First-principles data

| Compound | Symmetry | System | Method | Remark | Calculated band gap [eV] | experiment |
|---|---|---|---|---|---|---|
| Al3PAs2 | Imm2 | - | DFT (LDA) | - | 1.30 | - |
| MgCd<sub>3</sub>Se<sub>4</sub> | P-43m | on the lattice of MgCd3S4 | SCAN | - | 1.85 | - |
| AgRhCo<sub>4</sub>Al<sub>6</sub> | I4/mmm | - | DFT-HSE06 | - | 0.00 | - |
| B<sub>3</sub>P<sub>2</sub>Sb | Imm2 | at 4 GPa | MS-B86bl | - | 0.66 | - |
| Mg<sub>4</sub>IrPdIn<sub>2</sub> | P-6m2 | on the lattice of Mg4IrNiIn2 | r2SCAN+rVV10 | - | 0.00 | - |
| MgSeO<sub>4</sub> | I-4 | - | DFT-PBEsol | - | 4.18 | - |
| NaLa<sub>2</sub>TaS<sub>2</sub>O<sub>4</sub> | P1 | - | DFT-PBEsol | - | 2.60 | - |
| RbGeAs | P3m1 | - | DFT-PBEsol | - | 0.27 | - |
| Hg<sub>3</sub>SeTe<sub>2</sub> | I-4m2 | - | HISS+SOC | doubtful: so small a gap may close between the k-points | 0.08 | - |
| CaCuAgIn | F-43m | - | DFT-r2SCAN | - | 0.00 | - |
| AuSbAs | P3m1 | - | rMS-RPBEl | - | 0.00 | - |
| LaIrGe | I41md | - | DFT-HSE06 | - | 0.00 | band gap 0 eV (tI12 (LaPtSi), a metal, no gap) |
| InGa<sub>2</sub>AlAs<sub>4</sub> | Cm | - | r2SCAN+rVV10 | - | 0.93 | - |
| ZnPbO<sub>3</sub> | R-3 | - | GW (G0W0 from HSE06) | - | 1.41 | - |
| Ba4AsBiO | I4mm | - | DFT-HSE06 | - | 1.17 | - |
| SrCaSnO<sub>4</sub> | Pmc2<sub>1</sub> | - | DFT-PBEsol | - | 2.67 | - |
| LaHBrI | P6<sub>3</sub>mc | - | DD-PBE0 | - | 4.97 | - |
| BaSrPtBr | P21/m | on the lattice of BaSrPtI | optB86b-vdW | - | 0.00 | - |
| Zn5Se2Te3 | I-4m2 | - | DD-PBE0+SOC | - | 1.64 | - |
| YVO<sub>4</sub> | I4<sub>1</sub>/amd | +0.5% uniaxial strain along [001] | DFT-HSE06 | - | 4.42 | unstrained YVO4 (zircon, I41/amd): band gap 3.8 eV (single crystal, optical absorption and reflectance) |
| Cs<sub>2</sub>NaIrCl<sub>6</sub> | Fm-3m | +1.6% uniaxial strain along [110] | vdW-DF3-opt2 | - | 1.40 | - |
| YCoZnAl<sub>2</sub> | I4mm | - | DFT (LDA) | - | 0.00 | - |
| Sc<sub>3</sub>InN<sub>4</sub> | Pmmn | - | AM05 | - | 0.52 | - |
| InB4N4P | R3m | - | DFT (LDA) | - | 0.00 | - |
| L12 NiPt<sub>3</sub> | Pm-3m | - | DFT-r2SCAN | - | 0.00 | - |
| NaCa<sub>2</sub>SbO | P4/mmm | on the lattice of NaCa2AsO | mBJ | - | 1.04 | - |
| InAl<sub>5</sub>P<sub>4</sub>As<sub>2</sub> | P3m1 | on the lattice of InAl5P4Sb2 | HSE12s | - | 1.41 | - |
| W<sub>2</sub>Ru<sub>3</sub>Cu<sub>3</sub> | Amm2 | - | DFT-HSE06 | - | 0.00 | - |
| As<sub>2</sub>Se<sub>3</sub> | P-3m1 | +2.4% biaxial strain in the (0001) plane | optB86b-vdW | - | 0.22 | unstrained As2Se3 (amorphous): optical gap 1.8 eV (approximate) |
| Pd<sub>3</sub>Mg | I4/mmm | - | DFT (LDA) | - | 0.00 | - |
| Ni<sub>3</sub>In<sub>2</sub>Se<sub>2</sub> shandite | - | -2.25% biaxial strain in the (11-20) plane, other dimensions held | DFT-PBEsol | - | 0.00 | - |
| beta′-MoO<sub>3</sub> | P2<sub>1</sub>/c | -2% biaxial strain in the (001) plane | DFT-HSE06 | - | 2.70 | unstrained MoO3 (Pnma): optical gap 3.05 eV (approximate) |